DFT results

1. (010) NbTa2P3 surface (Amm2), 8.2 Å film: r²SCAN (remark: doubtful: the cell's symmetry or starting geometry may have kept it from a lower structure) density of states within about 0.2 eV of the Fermi level 0.417 states/eV per atom
2. InMg5 (P-62m): PET-OMat-S (machine-learned potential) volume 23 Å³ per atom
3. FeSi-type RuSi (P213), Ge substituting for Si, 1 in 16: rev-vdW-DF2 calculated widest gap near the Fermi level 0.206 eV, calculated gap between filled and empty levels 0.206 eV [experiment: undoped RuSi (P213): band gap = 0.31 eV (activated resistivity)]
4. SiGe (P-1), Co substituting for Si (next to 1 Ge and 3 Si), 1 in 16: PBEsol substitution energy 1.4 eV
5. ordered SnSSe0.5Te0.5 (P1): rVV10 density of states within about 0.4 eV of the Fermi level 0.274 states/eV per atom
6. ordered Ga0.4Al0.6As0.8Sb0.2 (R3m): PET-OMat-S (machine-learned potential) volume 25 Å³ per atom
7. NaScPd2 (P4/mmm), (110) surface, 4.6 Å film: PBE mean distance to the nearest neighbour 2.737 Å, distance between the film's outermost nuclei 2.673 Å, shortest distance between two atoms 2.612 Å
8. (110) GeCSi4 surface (P-1), 13.8 Å film: PBEsol ionization potential 4.9 eV
9. (11-20) ordered ZnS0.5Te0.5 surface (R3m), 4.0 Å film: LDA (remark: doubtful: it includes the strain energy of another functional's geometry) surface energy 0.4 J/m²
10. Co3O4 (tricobalt tetroxide) (I41/amd), indium substitutional on cobalt (InCo) (6-fold site), 1 in 12: rSCAN largest spin moment on one atom 2.533 μB
11. Sc2InAlO6 (R3), neutral In-on-Sc antisite (site 1 of 2), 40-atom cell, from the pure elements: LDA (remark: doubtful: it includes the strain energy of another functional's geometry) formation energy 5.3 eV
12. NiPdPt2Si4 (Pm), copper substitutional on nickel (CuNi), 1 in 4: r²SCAN (remark: doubtful: it includes the strain energy of another functional's geometry) substitution energy 1.2 eV